Simulation summary

crystal  space group  case  method  remark  result  measured
ScHf2N  P63/mmc, No. 194  [11-20] axis strained uniaxially by -2.4%  r2SCAN  -  density of states within about 0.2 eV of the Fermi level 0.859 states/eV per atom; energy relative to the unstrained cell 7.778 meV/atom; uniaxial stress, positive in tension -5.885 GPa  -
SnHfO4  Cmmm, No. 65  biaxial ε∥ = -0.5%, (001) plane  PBEsol  -  energy relative to the unstrained cell 0.743 meV/atom; mean in-plane stress, positive in tension -1.736 GPa  -
AgAlSe2 (silver aluminium selenide)  P42/m, No. 84  -  MACE-MPA-0 (machine-learned potential)  without LO-TO splitting  top optical phonon 398 cm-1  -
stannite Cu2CdSnSe4  I-42m  -3.6% biaxial strain in the (100) plane  BLYP  -  volume 26.4 Å³/atom  unstrained Cu2CdSnSe4 (I-42m): volume = 24.26 Å³/atom (diffraction)
PbS2  Fd-3m  on the lattice of SnS2  HSE06  -  lowest optical phonon at the zone centre (negative if imaginary) 27.56 cm⁻¹  -
Ruddlesden-Popper ZrBa2O4  I4/mmm, No. 139  biaxial ε∥ = -1.5%, (001) plane  rVV10  -  energy relative to the unstrained cell 6.027 meV/atom; mean in-plane stress, positive in tension -3.714 GPa  -
TaNbCu3Ti3  P4mm  -  r2SCAN  -  density 8.280 g/cm³; mean distance to the nearest neighbour 2.695 Å; lattice constant a 3.979 Å; lattice constant c 7.701 Å; mean distance from the Ti site to its 12 nearest neighbours 2.837 Å  -
Mo2TiCN2  P3m1, No. 156  -  PET-OMat-S (machine-learned potential)  -  volume 10.2 Å³/atom  -
MgNaRbO2  C2/c, No. 15  biaxial ε∥ = -1.5%, (001) plane  evGW0@r2SCAN  -  computed smallest direct gap 5.465 eV  -
Au3NbSe2Te2  Cmm2  -  PET-OMAD-S (machine-learned potential)  -  volume 28.8 Å³/atom  -
Al8CuAgW2  P312, No. 149  -  MACE-MPA-0 (machine-learned potential)  -  shear modulus (Hill average) 51.03 GPa; Young's modulus (Hill average) 135.7 GPa; elastic constant C11 172.2 GPa; elastic constant C12 111.0 GPa; elastic constant C13 93.30 GPa; elastic constant C33 269.4 GPa  -
Au2SbCuIn2  P-4m2  -  r2SCAN  -  computed band gap 0.00 eV  -
NiBaPF  P4/nmm, No. 129  biaxial ε∥ = +0.8%, (001) plane  PBEsol  -  volume 18.3 Å³/atom  -
Mg2NiRh  P4/mmm, No. 123  -  r2SCAN  -  energy of formation -0.32 eV/atom  -
Y4Zr2CN5  C2/m  -  PBEsol  -  density of states within about 0.4 eV of the Fermi level 0.167 states/eV per atom; shear modulus (Hill average) 139.0 GPa; Young's modulus (Hill average) 335.6 GPa; highest zone-centre vibration of the computed cell 586.8 cm⁻¹; energy of mixing from Y2ZrN3 and Y2ZrC3 in the P-3m1 structure 9.310 meV/atom; Poisson's ratio (Hill average) 0.207  -
Hf4AuGa  I422  -  PBEsol  -  bulk modulus 135 GPa  -
ordered Hg0.75Cd0.25Se0.25Te0.75  Pmm2, No. 25  -  Stillinger-Weber (force field)  -  lowest optical phonon at the zone centre (negative if imaginary) 40.77 cm⁻¹  -
Mg2PtAg  Cmmm  -  PBEsol  doubtful: it relaxed to a cell whose proportions differ from the given one's by over 8%  energy of formation -0.52 eV/atom  -
MgCdGe2As4  I-4  +2% uniaxial strain along [100]  PET-OMat-S (machine-learned potential)  -  volume 26.1 Å³/atom  -
GaZn2Cd  P4/mmm, No. 123  at the lattice parameters of AuZn2Ga  HISS  -  density of states within about 0.2 eV of the Fermi level 0.212 states/eV per atom  -
In2Ni4Rh2BC  I4/mmm, No. 139  -  HISS  -  volume 12.0 Å³/atom  -
HfRu4Pt  F-43m  -  HSE06  -  computed band gap 0.00 eV  -
Sn2Sb2Te2Se3  Cm, No. 8  -  HSE06  -  volume 30.5 Å³/atom  -
Al3AgTi2  P3m1, No. 156  -  r2SCAN  -  density of states within about 0.2 eV of the Fermi level 0.637 states/eV per atom  -